DFT results

1. cubic HfAgZn2 (Fm-3m, cubic), on the lattice of LaAgZn2: HSE12 bulk elastic modulus 25 GPa
2. LaMn7O12 (Im-3): HSE net spin moment 1.40 μ_B/atom [measured: LaMn7O12 (C2/m): net moment 0.2 μB/atom (a remanent moment, at a low temperature, by magnetisation measurements, on a polycrystal)]